Computed values

* Cr3Si-type Ta<sub>3</sub>Pt: HISS+SOC computed band gap 0.00 eV [observed: band gap = 0 eV (A15, a metal, no gap)]
* magnesium lanthanum nickel antimonide (MgLaNi<sub>2</sub>Sb<sub>2</sub>) (space group P-3m1, #164), using the MgLaNi<sub>2</sub>As<sub>2</sub> cell parameters: DFT-HSE06 computed band gap 0.00 eV
* TiNi<sub>3</sub>Al<sub>2</sub> intermetallic (space group P4/mmm, #123): DFT-PBEsol computed band gap 0.00 eV
* YSi2 (space group P6/mmm), +2.4% uniaxial strain along [1-100]: DFT (LDA) computed band gap 0.00 eV [observed: unstrained YSi2 (phase not stated): band gap = 0 eV (metallic, no gap)]
* CaSiP<sub>2</sub> (space group I-42d, #122): DFT-PBEsol computed band gap 1.10 eV
* Hf<sub>2</sub>SnS<sub>3</sub>Se<sub>3</sub> (space group P3m1, #156), -1.5% isotropic strain within the (0001) plane: HSE06+D3(BJ) computed band gap 0.57 eV
* V<sub>5</sub>Pt intermetallic (space group C2/m, #12), using the Ta<sub>5</sub>Pt cell parameters: DFT-r2SCAN computed band gap 0.00 eV
* YGa<sub>3</sub> intermetallic (space group Pm-3m, #221), using the YAl<sub>3</sub> cell parameters: SCAN computed band gap 0.00 eV
* yttrium carbide (Y<sub>3</sub>C) (space group R-3m, #166): DFT-r2SCAN computed band gap 0.00 eV
* RbLiO (space group F-43m): DD-PBE0 computed band gap 3.97 eV
* chalcopyrite cadmium germanium arsenide, -3% strain applied along the [110] axis: GAM (remark: doubtful: the gap is so narrow that the bands may be crossed or inverted) computed band gap 0.02 eV [observed: unstrained CdGeAs2 (chalcopyrite, I-42d): band gap = 0.54 eV]
* W<sub>3</sub>MoS<sub>4</sub>Te<sub>4</sub> (space group P3m1, #156), -1% isotropic strain within the (0001) plane: vdW-DF3-opt1 computed band gap 0.00 eV
* Cu2ZrP2 (space group P-3m1), on the lattice of Cu2ZrAs2: SOGGA11 computed band gap 0.00 eV
* Li<sub>2</sub>GeMoN<sub>4</sub> (space group I-4, #82), +2% isotropic strain within the (001) plane: GLLB-SC computed band gap 3.01 eV
* Hf<sub>2</sub>MoPt intermetallic (space group Fm-3m, #225): HSEsol computed band gap 0.00 eV
* gamma-GaSe (space group R3m), -1% uniaxial strain along [1-100]: HSE06+D3 computed band gap 2.00 eV [observed: unstrained GaSe (R3m): band gap = 2.1 eV (Photoluminescence)]
* stannous chloride (SnCl<sub>2</sub>) (space group C2/m, #12), +1.2% isotropic strain within the (100) plane: DD-RSH-CAM computed band gap 3.28 eV [observed: unstrained SnCl2 (Pnma): band gap = 3.9 eV (300 K, diffuse reflectance)]
* Cu<sub>3</sub>AuZn<sub>4</sub> intermetallic (space group P4/mmm, #123), using the Pt<sub>3</sub>AuZn<sub>4</sub> cell parameters: HISS+SOC computed band gap 0.00 eV
* Na<sub>2</sub>Ga<sub>2</sub>O<sub>2</sub>SSe (space group Pm, #6), -2% isotropic strain within the (001) plane: DFT-HSE06 computed band gap 3.49 eV
* Rb2SnCd2Te4 (space group C2/m): HSEsol computed band gap 1.45 eV
* CsAsSTe (space group R3m): DFT-r2SCAN computed band gap 1.18 eV
* magnesium ruthenium rhodium silicide (MgRuRhSi) (space group F-43m, #216): DFT-HSE06 computed band gap 0.00 eV
* wurtzite-kesterite silver zinc tin sulfide, +1.5% biaxial (001) strain at constant perpendicular cell length: GLLB-SC computed band gap 1.78 eV
* KBiSSe (space group R3m): DFT-HSE06 computed band gap 1.93 eV
* Rb2TiCl2Br4 (space group C2/m): HISS computed band gap 3.27 eV
* ordered Sn<sub>0.125</sub>Si<sub>0.875</sub> (space group Amm2, #38), +1.5% strain applied along the [001] axis: DFT-HSE06 computed band gap 0.67 eV
* ordered In<sub>0.5</sub>Ga<sub>0.5</sub>N (space group P3m1, #156), -2% strain applied along the [0001] axis: GW (G0W0@PBEsol) computed band gap 1.21 eV [observed: In0.5Ga0.5N (alloy, wurtzite, P63mc): band gap = 1.75 eV (film, 295 K, optical absorption)]
* Ag4SnSb (space group P4/mmm), +0.5% biaxial strain in the (110) plane: OFR2 computed band gap 0.00 eV
* CdZn<sub>5</sub>S<sub>4</sub>Se<sub>2</sub> (space group P3m1, #156): DD-RSH-CAM computed band gap 3.11 eV
* Ca<sub>4</sub>CuZn intermetallic (space group P4/mmm, #123): DFT-HSE06 computed band gap 0.00 eV
* SiW (space group P4/nmm, #129): HSE12s computed band gap 0.00 eV
* Ti<sub>3</sub>VC<sub>2</sub>Ge<sub>2</sub> (space group P3m1, #156): MS1 computed band gap 0.00 eV